Computed values

When Hf2ZrNbO8 [C222] is calculated with r2SCAN, the density of states within about 0.4 eV of the Fermi level is 0.314 states/eV per atom. We ran PBE on Hf3O8Si (100) [Cmmm] (thickness t = 9.9 Å) (remark: doubtful: it includes the strain energy of another functional's geometry) and found that its surface energy is 1.16 J/m2. We ran PBEsol on GaIn2O6Sc [R3] and found that its lattice constant a is 5.335 Å and its lattice constant c is 14.23 Å. We ran r2SCAN on Ge2HfSi2Zr [F222] and found that its density of states within about 0.4 eV of the Fermi level is 0.297 states/eV per atom. We ran PBE on antifluorite disodium selenide and found that its highest zone-centre vibration of the computed cell is 221.3 cm⁻¹. We ran PBE on a neutral native Sr interstitial in O3PdSr2 [Immm] (30 atoms per supercell, pure elements as reference) and found that its defect formation energy is 1.81 eV. When CdHgSeTe [Pmm2] is calculated with PBE, the lattice constant a is 4.561 Å, the lattice constant b is 4.566 Å and the lattice constant c is 6.423 Å. We ran PBEsol on Hf2N5Zr3 [Immm] and found that its lattice constant a is 3.200 Å, its lattice constant b is 4.529 Å, its lattice constant c is 16.03 Å, its density is 10.02 g/cm³, its mean distance to the nearest neighbour is 2.243 Å and its shortest distance between two atoms is 2.229 Å. We ran PBEsol on a Te-for-As substitution (next to 3 Mg and 1 Sn) in As2MgSn [R3m] (1/14 substitution) and found that its substitution energy is -0.46 eV. When MgO6Sn2Zn [R3] is calculated with PBE+D3(BJ), the hole mass (harmonic mean over directions) is 2.043 m_e. When a freestanding sheet of CdI2-type magnesium diiodide (N = 4 layers) is calculated with HSE06@PBE, the electron affinity is 2.41 eV. When CuIrNi2 (110) [Pmmm] (thickness t = 4.2 Å) is calculated with PBE, the surface energy is 1.86 J/m2. When Ta substituting for Ti in TiAu4 [I4/m] (16.7% Ta) is calculated with LDA, the lattice constant a is 6.411 Å, the lattice constant c is 3.955 Å, the mean distance from the doped site to its 12 nearest neighbours is 2.835 Å and the change in volume per atom is 0.475 %. We ran PBE on a N-for-O substitution in stishovite (silicon(IV) oxide) [P42/mnm] (doped with 6.25% nitrogen) and found that its net spin moment of the cell is 1 μB. When a freestanding sheet of Bi2Sb4Se3Te6 [C2/m] (1 ML) is calculated with PBEsol+D3(BJ), the mean electron mass is 0.10 m_e. In experiments on BP (F-43m), the smallest direct gap is 4.25 eV (film, photo- and electroreflectance). When a freestanding sheet of boron monophosphide [P63/mmc] (N = 3 layers) is calculated with rVV10, the theoretical smallest direct gap is 0.308 eV.